Simulation summary

The (100) surface of Mg₃Zn₂O₅ [C2/m] (slab thickness = 12.8 Å) was studied in DFT (PBE), where its electron affinity (EA) equals 3.7 eV.

Within HSE06 hybrid DFT, the (11-20) surface of Al5P4As [R3m] (7.8 Å film) is found to have an electron affinity (EA) of 4.1 eV.

Within DFT (PBEsol), the (110) surface of rock-salt SrS [Fm3̄m] (slab thickness = 16.9 Å) is found to have an electron affinity (EA) of 2.2 eV.

Within MS2, a 2D slab of 1T-PtSe₂ [P3̄m1] (thickness of 3 layers) is found to have an electron affinity (EA) of 4.7 eV.

Within DFT-LDA, a 2D slab of Ge₂SSe [Pmc2₁] (1L) is found to have an electron affinity (EA) of 3.5 eV.

Within DFT-LDA, the (112̄0) surface of InGaSbAs [R3m] (slab thickness = 6.5 Å) is found to have an electron affinity (EA) of 4.8 eV.

Within DFT (PBE), the (110) surface of Pb₂SeS [P4/mmm] (slab thickness = 12.2 Å) is found to have an electron affinity (EA) of 3.3 eV.

A (100) thin film of NaHS (≈11-Å-thick layer, indices in the ordered crystal's lattice basis) was studied in DFT-LDA, where its electron affinity (EA) equals 2.4 eV.

The (100) surface of YSc₄N₅ [C2/m] (slab thickness = 18.6 Å) was studied in DFT (PBE), where its electron affinity (EA) equals 3.2 eV.

Within DFT (PBEsol), the (112̄0) surface of In₅P₂As₃ [R3m] (slab thickness = 8.5 Å) is found to have an electron affinity (EA) of 4.0 eV.

Within DFT (PBEsol), the (11-20) surface of CdAs2O6 [P-31m] (9.8 Å film) is found to have an electron affinity (EA) of 6.2 eV.

A 2D slab of AsP [C2] (thickness of 3 layers) was studied in PBE+rVV10L, where its electron affinity (EA) equals 4.3 eV.

A sheet of α-GeSe [Pnma] (3 layers) was studied in rev-vdW-DF2, where its electron affinity (EA) equals 3.8 eV. In the lab, GeSe (Pnma) shows an electron affinity of 4.27 eV (ionisation energy less the band gap).

A 2D slab of Ga₂TeSe [R3m] (1L) was studied in HSE06@PBE (remark: doubtful), where its electron affinity (EA) equals 3.5 eV.

A 2D slab of SbBiSeTe₂ [R3m] (thickness of 3 layers) was studied in PBE+D3(BJ) (remark: doubtful), where its electron affinity (EA) equals 4.5 eV.

The (101̄0) surface of SnGe [P6₃mc] (hydrogen-terminated film, 11.1 Å thick) was studied in r2SCAN meta-GGA, where its electron affinity (EA) equals 3.6 eV.